First-principles data

Experiment gives Cr2Se3 (γ) a formation enthalpy of -0.5114 eV/atom (298.15 K, from Gibbs energy at 453 K and calorimetric entropies, electrochemical cell). When Cr$_{2}$Se$_{3}$ (dichromium triselenide) (R$\bar{3}$, no. 148) is calculated with DFT (LDA), the ΔE$_{f}$ is -0.5 eV/atom.

We ran DFT (PBE) on MgZn$_{3}$S$_{2}$Se$_{2}$ (P3m1, no. 156) and found that its ΔE$_{f}$ is -0.9 eV/atom.

We ran DFT (PBEsol) on HfNbN$_{2}$ (C2/m, no. 12) and found that its volume per atom is 11 A^3/atom.

We ran AM05 on Bi$_{2}$RuFeO$_{6}$ (R3, no. 146) and found that its magnetic moment per atom is 0.4 μ_B/atom.

In experiments on Bi2O2Se (I4/mmm), the volume is 18.49 Å³/atom (diffraction). When Bi$_{2}$O$_{2}$Se (bismuth oxyselenide) (I4/mmm, no. 139) is calculated with DFT (PBE), the volume per atom is 19 A^3/atom.

When TiMoSe$_{4}$ (P$\bar{6}$m2, no. 187) (+1.5% axial strain along [0001] at fixed cross-section) is calculated with GFN1-xTB (tight binding) (remark: doubtful: it relaxed to a cell whose proportions differ from the given one's by over 8%), the DOS within ~0.2 eV of E$_{F}$ is 0.335 states/eV per atom, the strain energy E$_{s}$ is 0.817 meV per atom and the uniaxial normal stress (compression negative) is 1.011 GPa.

When MgGa$_{2}$GeN$_{4}$ (I$\bar{4}$, no. 82) (+3% biaxial strain parallel to (110), zero out-of-plane strain) is calculated with PBE0@PBE, the computed lowest direct bandgap is 3.275 eV.

When Sn$_{2}$Ge$_{5}$Si (Pm, no. 6) (+4.5% uniaxial strain parallel to [100]) is calculated with hybrid DFT (HSE06) (remark: doubtful: the step to a band edge, which was taken from another method's bands, may not hold here), the computed lowest direct bandgap is 0.233 eV.